DFT results

Ba2Au3Si [Pmm2] was studied in BEEF-vdW, where its mean atomic volume equals 29.1 Å^3/atom. As measured, MnGa4 (Im-3m) has an ordered moment of 0.8 μB (for Mn, at 1.5 K, by neutron powder diffraction, on a polycrystal). Within GGA-PBEsol, orthorhombic MnGa4 [#58] (remark: not the ground state) is found to have an electronic density of states near the Fermi level (within about 0.2 eV) of 0.457 states/eV per atom, a spin polarisation in the vicinity of the Fermi level of -8.77 % and a largest local magnetic moment (spin contribution) of 3.295 Bohr magnetons. rhombohedral AuAlTe2 [#166] was studied in HSE03+SOC, where its computed bandgap equals 0.71 eV. Cd6STe5 [C222] was studied in r²SCAN, where its lowest ω_opt(Γ) (< 0 if imaginary) equals 33.74 1/cm, its lattice thermal conductivity at 300 K, averaged over x, y and z equals 3.879 W/(m K) and its average lattice thermal conductivity of the isotopically pure crystal at 300 K equals 3.921 W/(m K). Within GGA-PBEsol, hexagonal-diamond Ge [P63/mmc] (+1.2% biaxial strain in the (11-20) plane) is found to have a lowest ω_opt(Γ) (< 0 if imaginary) of 52.59 1/cm. orthorhombic Nb2WSi6 [#21] was studied in HSE, where its lowest ω_opt(Γ) (< 0 if imaginary) equals 156.8 1/cm. Ca3IrC4 [C2/m] was studied in GGA-PBEsol, where its mean atomic volume equals 15.7 Å^3/atom. Within GGA-PBEsol, monoclinic CaZnF5 [#15] (in the SrZnF5 lattice) is found to have an electronic density of states near the Fermi level (within about 0.4 eV) of 1.145 states/eV per atom. MgCdSe2 [P1] was studied in rev-vdW-DF2 (remark: doubtful: it includes the strain energy of another functional's geometry), where its formation energy from the elements equals -0.87 eV per atom. cubic Ba2ScAsO6 [#225] was studied in MS2, where its electron effective mass equals 0.58 mₑ. Within PBE0, tetragonal BaAgPO4 [#82] is found to have a computed Eg (direct) of 5.231 eV. In the lab, Na2PtO2 (Immm) shows a volume of 13.71 Å³/atom (diffraction). Within PBEsol+U, Na2PtO2 [P-3m1] is found to have a mean atomic volume of 16.2 Å^3/atom. Within GGA-PBEsol, orthorhombic ordered Mg0.75Cd0.25Te0.5S0.5 [#35] is found to have a compression modulus of 46 GPa. Within GGA-PBEsol, InGaAl2P2Sb2 [P2] is found to have a mean atomic volume of 25.6 Å^3/atom. Within r2SCAN+SOC, orthorhombic Hg3Ag [#65] is found to have an electronic density of states near the Fermi level (within about 0.2 eV) of 0.277 states/eV per atom and a Fermi-surface average of vF of 11.26 10⁵ m/s. tetragonal ordered Cs0.25K0.25Rb0.5AgTe [#107] was studied in GGA-PBEsol, where its electron effective mass equals 0.14 mₑ. La2PtAl3 [R-3m] (at 1 GPa) was studied in PET-MAD-S 1.6 (machine-learned potential), where its lowest ω_opt(Γ) (< 0 if imaginary) equals 77.94 1/cm. Measurements on unstrained Bi (arsenic structure, R-3m) find a density of 9.75 g/cm³. Measurements on unstrained Bi (hexagonal axes, R-3m) find a = 4.546, c = 11.862 Å (298 K, asymmetric X-ray film method). rhombohedral Bi [#166] ((11-20) biaxial strain, ε = +0.8%) was studied in r²SCAN, where its lattice constant a equals 4.556 Å, its lattice parameter c equals 12.46 Å, its ρ equals 9.357 g/cm^3, its average nearest-neighbor distance equals 3.073 Å, its shortest Bi–neighbor distance in the first coordination shell equals 3.073 Å and its longest Bi–neighbour distance in the first coordination sphere equals 3.680 Å. rhombohedral Ga4BP4Sb [#160] (under 3 GPa pressure) was studied in GGA-PBEsol, where its lowest ω_opt(Γ) (< 0 if imaginary) equals 35.73 1/cm. cubic HfZr3O [#221] was studied in PET-OMAD-S (machine-learned potential), where its compression modulus equals 125 GPa. Cd3ZnO4 [Pm] was studied in r²SCAN, where its lowest ω_opt(Γ) (< 0 if imaginary) equals 46.69 1/cm. rhombohedral RaPdBr6 [#166] was studied in PET-MAD-S 1.6 (machine-learned potential), where its mean atomic volume equals 32.1 Å^3/atom. Within LDA, A15 Cr3Ir is found to have a formation energy from the elements of -0.08 eV per atom. tetragonal ZrSiTe [#129] was studied in vdW-DF-C09, where its electronic density of states near the Fermi level (within about 0.4 eV) equals 0.242 states/eV per atom. delafossite YCuO2 [R-3m] (+2.4% biaxial strain in the (0001) plane) was studied in WC, where its mean atomic volume equals 15.7 Å^3/atom. Within r²SCAN, monoclinic Li5GaO4 [#10] (in the Li5InO4 lattice) is found to have a computed Eg (direct) of 3.787 eV. rock-salt BaTe [Fm-3m] (+1.5% biaxial strain in the (001) plane, other dimensions held) was studied in WC, where its computed Eg (direct) equals 1.813 eV. SnPtSe4 [P2/m] was studied in r²SCAN, where its ρ equals 7.123 g/cm^3, its average nearest-neighbor distance equals 2.578 Å, its lattice constant a equals 6.100 Å, its b-axis lattice constant equals 3.910 Å, its lattice parameter c equals 6.155 Å and its β angle of the conventional unit cell equals 90.61 °. tetragonal HfGeO4 [#119] was studied in LMBJ, where its computed Eg (direct) equals 5.315 eV. When Si (Fd-3m) is measured, the volume is 20.02 Å³/atom (300 K, diffraction). Si [Cmcm] was studied in rVV10, where its mean atomic volume equals 15.7 Å^3/atom. Within MS-PBEl, monoclinic CrAu4 [#12] ((001) biaxial strain, ε = +4.5%) is found to have a magnetic moment per atom of 0.00 μ_B/atom. Measurements on PdSb2 (Pa-3) find a volume of 22.45 Å³/atom (diffraction). PdSb2 [Pnnm] was studied in PET-OMAD-S (machine-learned potential), where its mean atomic volume equals 23.4 Å^3/atom.